Simulation summary

Task: estimate the DFT-HSE06 result for a (001) film of Zr3NbBi (about 11 Å thick (on the ordered crystal's own axes)).
Answer: calculated band gap E_g 0.00 eV

Task: estimate the HISS result for MnNiAl2 (space group P4/mmm).
Answer: calculated band gap E_g 0.00 eV

Q: What does DFT-HSE06 give for LiMnF4 (space group P21/c)?
A: The calculated band gap E_g is 3.95 eV.

Q: What does HISS give for the (100) surface of Be3ZnO4 (space group I-42m) (6.0 Å film)?
A: The calculated band gap E_g is 2.29 eV.

Task: estimate the DFT-r2SCAN result for Nb3CN2 (space group P-62m).
Answer: calculated band gap E_g 0.00 eV

Task: estimate the HISS result for Ga2IrSr2 (010) (space group No. 12) (4.3 Å film).
Answer: calculated band gap E_g 0.00 eV

Q: What does HISS give for a (110) slab of MoO2 (molybdenum dioxide) (about 10 Å thick, with Se for the outermost O)?
A: The calculated band gap E_g is 0.00 eV.

Q: What does v2-sregTM give for Pt2YMgSi2 (11-20) (space group No. 164) (8.4 Å film)?
A: The calculated band gap E_g is 0.00 eV.

Task: estimate the DFT-PBEsol result for V2O3 (vanadium sesquioxide) (space group No. 148).
Answer: calculated band gap E_g 0.00 eV
Measurements on V2O3 (monoclinic, antiferromagnetic insulator, C2/c) find a band gap of 0.75 eV (single crystal, optical conductivity).

Task: estimate the MS2 result for Al2Ga2InB3P8 (space group No. 3).
Answer: calculated band gap E_g 1.10 eV

Task: estimate the DFT-r2SCAN result for Cd3Zn2Sc6Si (space group No. 38).
Answer: calculated band gap E_g 0.00 eV

Task: estimate the DFT-HSE06 result for the (110) surface of VRhNiZn (space group P4mm) (5.7 Å film).
Answer: calculated band gap E_g 0.00 eV

Q: What does DFT-PBEsol give for FeNi (100) (space group No. 129) (4.9 Å film)?
A: The calculated band gap E_g is 0.00 eV.

Task: estimate the DFT-PBEsol result for Ag2RhCa8 (100) (space group No. 12) (8.7 Å film).
Answer: calculated band gap E_g 0.00 eV

Task: estimate the DFT-HSE06 result for the (11-20) surface of VPd2Au (space group R3m) (4.1 Å film).
Answer: calculated band gap E_g 0.00 eV

Task: estimate the HSEsol result for InHg2AgS4 (space group No. 8).
Answer: calculated band gap E_g 0.58 eV